Computed values

[r²SCAN] Nb3PbO6 (space group P6322): N(E) within ~0.4 eV of E_F = 0.424 states/eV per atom
[HSE] Cd5MnPt6 (space group Immm): N(E) within ~0.4 eV of E_F = 0.206 states/eV per atom, spin polarisation near the Fermi level = -4.30 %, maximum local spin moment = 4.487 Bohr magnetons
[r2SCAN+rVV10] Ga6SeTe8 (space group P3m1): N(E) within ~0.4 eV of E_F = 0.395 states/eV per atom
[GGA-PBEsol] Tl2BiO5 (space group C2/c), uniaxially strained by -2.25% along [100], zero transverse strain: N(E) within ~0.4 eV of E_F = 0.205 states/eV per atom, total energy per atom referenced to zero strain = 4.006 meV/atom, tension-positive uniaxial stress = -3.310 GPa
[GGA-PBEsol] Fe8GaN4 (space group I4/m): N(E) within ~0.4 eV of E_F = 0.987 states/eV per atom, spin polarisation near the Fermi level = -27.24 %, maximum local spin moment = 1.364 Bohr magnetons
[HSE] MnFe8Pt3Pd4 (space group P4mm): N(E) within ~0.4 eV of E_F = 0.419 states/eV per atom, spin polarisation near the Fermi level = -52.68 %, maximum local spin moment = 3.932 Bohr magnetons
[GGA-PBEsol] Cd3HfRh8 (space group P3m1), in the Mg3HfRh8 lattice: N(E) within ~0.4 eV of E_F = 0.752 states/eV per atom
[r2SCAN+D3(BJ)] C24H12Cl4N4O2S8 (space group P-1): N(E) within ~0.4 eV of E_F = 0.078 states/eV per atom
[BEEF-vdW] Y3NiLiCuAl3 (space group P-62c), +2.4% biaxial strain in the (0001) plane: N(E) within ~0.4 eV of E_F = 0.811 states/eV per atom
[optPBE-vdW] FePt4PdSb (space group P4/mmm): N(E) within ~0.4 eV of E_F = 0.618 states/eV per atom, maximum local spin moment = 3.287 Bohr magnetons
[HISS] Cu3Mo13 (space group Amm2): N(E) within ~0.4 eV of E_F = 0.540 states/eV per atom
[AM05] Sr2Hg2As3 (space group C2/m): N(E) within ~0.4 eV of E_F = 0.073 states/eV per atom
[r2SCAN-L] Mg3MoN3 (space group Cmcm), +0.8% biaxial strain in the (001) plane: N(E) within ~0.4 eV of E_F = 0.109 states/eV per atom, total energy per atom referenced to zero strain = 0.997 meV/atom, average in-plane normal stress (+ tensile, − compressive) = 2.273 GPa
[LDA] La2CoGa8 (space group P4/mmm), -1% uniaxial strain along [100]: N(E) within ~0.4 eV of E_F = 0.429 states/eV per atom
[BEEF-vdW] Zr4Pt2NiPd (space group P1), P1-ordered, unlike-pair fraction 56%: N(E) within ~0.4 eV of E_F = 0.855 states/eV per atom
[HSE] La8Al2Sb2SeS3 (space group C2/m): N(E) within ~0.4 eV of E_F = 0.380 states/eV per atom
[SCAN+rVV10] Bi8O8Te3S (space group P4/mmm), +4.5% shear strain between [110] and [001]: N(E) within ~0.4 eV of E_F = 0.034 states/eV per atom
[MS-PBEl] Pd2Si3Ge (space group Pn-3m): N(E) within ~0.4 eV of E_F = 0.305 states/eV per atom
[r2SCAN+rVV10] SnTi3Se6Te2 (space group P3m1), under an applied pressure of 4.5 GPa: N(E) within ~0.4 eV of E_F = 0.415 states/eV per atom
[rev-vdW-DF2] Hf2ZrTiSe8 (space group P2): N(E) within ~0.4 eV of E_F = 0.237 states/eV per atom
[HSE03] Pd2Ni (space group I4/mmm), ferromagnetic order (remark: doubtful: the run may have ended in a false, metastable or unconverged electronic or spin state): N(E) within ~0.4 eV of E_F = 0.346 states/eV per atom, spin polarisation near the Fermi level = -36.10 %, maximum local spin moment = 1.307 Bohr magnetons
[HSE] PtNi3S6 (space group R32): N(E) within ~0.4 eV of E_F = 0.429 states/eV per atom
[GGA-PBEsol] NbVS2Se2 (space group P-3m1), spins alternating (0001) planes: N(E) within ~0.4 eV of E_F = 0.598 states/eV per atom, maximum local spin moment = 1.036 Bohr magnetons
[WC] CrPt (space group Pmma): N(E) within ~0.4 eV of E_F = 1.075 states/eV per atom, maximum local spin moment = 2.213 Bohr magnetons; vs measured: CrPt (P4/mmm): ordered moment 2.24 μB (for Cr, neutron diffraction)
[optB86b-vdW] VWS3Se (space group P3m1): N(E) within ~0.4 eV of E_F = 0.303 states/eV per atom, spin polarisation near the Fermi level = -23.41 %, maximum local spin moment = 0.742 Bohr magnetons
[GGA-PBEsol] ZrTiIr4Cu2 (space group P4/mmm), at 2 GPa: N(E) within ~0.4 eV of E_F = 0.707 states/eV per atom
[r²SCAN] Sc6As4TeS (space group C2/m), -1% axial strain in the [001] direction: N(E) within ~0.4 eV of E_F = 0.344 states/eV per atom, total energy per atom referenced to zero strain = 0.921 meV/atom, tension-positive uniaxial stress = -1.402 GPa
[r²SCAN] Ir7GeSi6 (space group P4/mmm): N(E) within ~0.4 eV of E_F = 0.440 states/eV per atom
[SCAN+rVV10] HfMnRhFe (space group P-42m): N(E) within ~0.4 eV of E_F = 0.658 states/eV per atom, spin polarisation near the Fermi level = 40.89 %, maximum local spin moment = 3.705 Bohr magnetons
[GGA-PBEsol] BaScRhO6 (space group P-31c): N(E) within ~0.4 eV of E_F = 0.636 states/eV per atom, spin polarisation near the Fermi level = 20.98 %, maximum local spin moment = 0.738 Bohr magnetons
[MVS] NaLi5Se6 (space group R32): N(E) within ~0.4 eV of E_F = 0.312 states/eV per atom
[HSE] WNi2Si3 (space group Pmc21): N(E) within ~0.4 eV of E_F = 0.159 states/eV per atom